Simulation summary

tetragonal K2GeBr4 [I4/mmm] / r2SCAN / elastic stiffness constant C13 9.02 GPa / elastic stiffness constant C33 36.21 GPa / elastic stiffness constant C44 5.02 GPa / Poisson's ratio (Voigt–Reuss–Hill average) 0.307 / aggregate compressional wave velocity V_P 3.080 km/s / shear sound speed (polycrystalline) 1.625 km/s
rhombohedral CdSnCl6 [R-3] / optB88-vdW / elastic stiffness constant C13 24.74 GPa / elastic stiffness constant C33 55.76 GPa / elastic stiffness constant C44 16.48 GPa / Poisson's ratio (Voigt–Reuss–Hill average) 0.308 / aggregate compressional wave velocity V_P 3.819 km/s / shear sound speed (polycrystalline) 2.013 km/s
trigonal Mg3SSe2 [P3m1] / PBEsol / elastic stiffness constant C13 38.21 GPa / elastic stiffness constant C33 71.01 GPa / elastic stiffness constant C44 14.60 GPa / Poisson's ratio (Voigt–Reuss–Hill average) 0.362 / aggregate compressional wave velocity V_P 4.942 km/s / shear sound speed (polycrystalline) 2.295 km/s
NbSe [P63/mmc], on the lattice of NbS / PBEsol / elastic stiffness constant C13 261.6 GPa / elastic stiffness constant C33 513.2 GPa / elastic stiffness constant C44 263.5 GPa / Poisson's ratio (Voigt–Reuss–Hill average) 0.316 / aggregate compressional wave velocity V_P 6.959 km/s / shear sound speed (polycrystalline) 3.607 km/s
tetragonal HfCr4Zn3 [P4/mmm] / PBEsol (remark: not the ground state) / elastic stiffness constant C13 83.55 GPa / elastic stiffness constant C33 154.1 GPa / elastic stiffness constant C44 88.06 GPa / maximum local spin moment 3.121 μ_B / Poisson's ratio (Voigt–Reuss–Hill average) 0.257 / aggregate compressional wave velocity V_P 4.919 km/s
rhombohedral KIrS2 [R-3m] / r2SCAN / elastic stiffness constant C13 44.13 GPa / elastic stiffness constant C33 90.37 GPa / elastic stiffness constant C44 38.39 GPa / Poisson's ratio (Voigt–Reuss–Hill average) 0.260 / aggregate compressional wave velocity V_P 4.744 km/s / shear sound speed (polycrystalline) 2.703 km/s
tetragonal nickel monosilicide [P4/mmm] / r2SCAN / elastic stiffness constant C13 173.2 GPa / elastic stiffness constant C33 266.7 GPa / elastic stiffness constant C44 9.43 GPa / Poisson's ratio (Voigt–Reuss–Hill average) 0.433 / aggregate compressional wave velocity V_P 6.024 km/s / shear sound speed (polycrystalline) 2.071 km/s
hexagonal CaAu3Ni2 [P6/mmm] / PBEsol / elastic stiffness constant C13 97.21 GPa / elastic stiffness constant C33 225.4 GPa / elastic stiffness constant C44 59.10 GPa / maximum local spin moment 0.143 μ_B / Poisson's ratio (Voigt–Reuss–Hill average) 0.322 / aggregate compressional wave velocity V_P 4.133 km/s
tetragonal Be2CuInTe4 [I-42m] / r2SCAN / elastic stiffness constant C13 41.09 GPa / elastic stiffness constant C33 82.25 GPa / elastic stiffness constant C44 37.66 GPa / Poisson's ratio (Voigt–Reuss–Hill average) 0.272 / aggregate compressional wave velocity V_P 4.095 km/s / shear sound speed (polycrystalline) 2.291 km/s
Pd2NiIn [P4/mmm] / HSE06 / elastic stiffness constant C13 120.5 GPa / elastic stiffness constant C33 191.9 GPa / elastic stiffness constant C44 72.07 GPa / maximum local spin moment 1.158 μ_B / Poisson's ratio (Voigt–Reuss–Hill average) 0.328 / aggregate compressional wave velocity V_P 4.581 km/s
tetragonal Sc2OsAu [P4/mmm] / PBEsol / elastic stiffness constant C13 113.0 GPa / elastic stiffness constant C33 162.5 GPa / elastic stiffness constant C44 67.12 GPa / Poisson's ratio (Voigt–Reuss–Hill average) 0.322 / aggregate compressional wave velocity V_P 4.356 km/s / shear sound speed (polycrystalline) 2.232 km/s
Sr2OPo [P4/nmm] / BEEF-vdW / elastic stiffness constant C13 12.13 GPa / elastic stiffness constant C33 68.35 GPa / elastic stiffness constant C44 14.07 GPa / Poisson's ratio (Voigt–Reuss–Hill average) 0.295
trigonal ordered SnTe0.25S1.75 [P3m1] / LDA / elastic stiffness constant C13 19.05 GPa / elastic stiffness constant C33 29.05 GPa / elastic stiffness constant C44 12.23 GPa / Poisson's ratio (Voigt–Reuss–Hill average) 0.246
tetragonal Ti2SiGeO8 [I-4m2] / PBEsol / elastic stiffness constant C13 170.6 GPa / elastic stiffness constant C33 407.7 GPa / elastic stiffness constant C44 95.14 GPa / Poisson's ratio (Voigt–Reuss–Hill average) 0.323 / aggregate compressional wave velocity V_P 8.852 km/s / shear sound speed (polycrystalline) 4.526 km/s
LaCuCdAs2 [P3m1] / r2SCAN / elastic stiffness constant C13 33.97 GPa / elastic stiffness constant C33 80.13 GPa / elastic stiffness constant C44 8.80 GPa / Poisson's ratio (Voigt–Reuss–Hill average) 0.331
rhombohedral Ti2BiAs [R-3m], with the lattice vectors of Zr2BiAs / PBEsol / elastic stiffness constant C13 25.21 GPa / elastic stiffness constant C33 84.05 GPa / elastic stiffness constant C44 29.47 GPa / Poisson's ratio (Voigt–Reuss–Hill average) 0.265 / aggregate compressional wave velocity V_P 3.446 km/s / shear sound speed (polycrystalline) 1.948 km/s
Zr2CdAl [P4/mmm], on the lattice of Zr2ZnAl / PBEsol / elastic stiffness constant C13 127.5 GPa / elastic stiffness constant C33 198.8 GPa / elastic stiffness constant C44 110.6 GPa / Poisson's ratio (Voigt–Reuss–Hill average) 0.338
tetragonal Fe3Pt12Cu [P4/mmm] / PBEsol (remark: not the ground state) / elastic stiffness constant C13 213.4 GPa / elastic stiffness constant C33 347.5 GPa / elastic stiffness constant C44 120.6 GPa / maximum local spin moment 3.262 μ_B / Poisson's ratio (Voigt–Reuss–Hill average) 0.336 / aggregate compressional wave velocity V_P 4.546 km/s
tetragonal La2FeIr4Sn3 [P-4m2], with the lattice vectors of La2FeIr4Ge3 / PBEsol / elastic stiffness constant C13 240.4 GPa / elastic stiffness constant C33 343.5 GPa / elastic stiffness constant C44 44.82 GPa / maximum local spin moment 2.414 μ_B / Poisson's ratio (Voigt–Reuss–Hill average) 0.415 / aggregate compressional wave velocity V_P 4.815 km/s
AlB2-type CrB2 [P6/mmm] / HSE06 / elastic stiffness constant C13 62.30 GPa / elastic stiffness constant C33 392.7 GPa / elastic stiffness constant C44 168.4 GPa / maximum local spin moment 2.477 μ_B / Poisson's ratio (Voigt–Reuss–Hill average) 0.144 / aggregate compressional wave velocity V_P 9.977 km/s [expt.: C13 119.7 GPa (single crystal, 300 K, rectangular parallelepiped resonance), C33 343.3 GPa (single crystal, 300 K, rectangular parallelepiped resonance), C44 143.1 GPa (single crystal, 300 K, rectangular parallelepiped resonance), ordered moment 0.5 μB (hexagonal C32 (AlB2-type), single crystal, for Cr, neutron scattering), Poisson's ratio 0.207 (300 K, Hill average of measured elastic constants)]
Pb2BO3Br [P321] / r2SCAN / elastic stiffness constant C13 15.69 GPa / elastic stiffness constant C33 37.72 GPa / elastic stiffness constant C44 13.47 GPa / Poisson's ratio (Voigt–Reuss–Hill average) 0.303 / aggregate compressional wave velocity V_P 2.921 km/s / shear sound speed (polycrystalline) 1.554 km/s
KBaAs [P-62m] / r2SCAN / elastic stiffness constant C13 14.99 GPa / elastic stiffness constant C33 54.64 GPa / elastic stiffness constant C44 15.00 GPa / Poisson's ratio (Voigt–Reuss–Hill average) 0.278 / aggregate compressional wave velocity V_P 3.421 km/s / shear sound speed (polycrystalline) 1.897 km/s
tetragonal Fe5Ga [P4/mmm] / r2SCAN / elastic stiffness constant C13 127.5 GPa / elastic stiffness constant C33 223.3 GPa / elastic stiffness constant C44 87.77 GPa / maximum local spin moment 2.884 μ_B / Poisson's ratio (Voigt–Reuss–Hill average) 0.338
tetragonal CsAgBr2 [P4/nmm] / r2SCAN / elastic stiffness constant C13 8.80 GPa / elastic stiffness constant C33 33.98 GPa / elastic stiffness constant C44 3.70 GPa / Poisson's ratio (Voigt–Reuss–Hill average) 0.382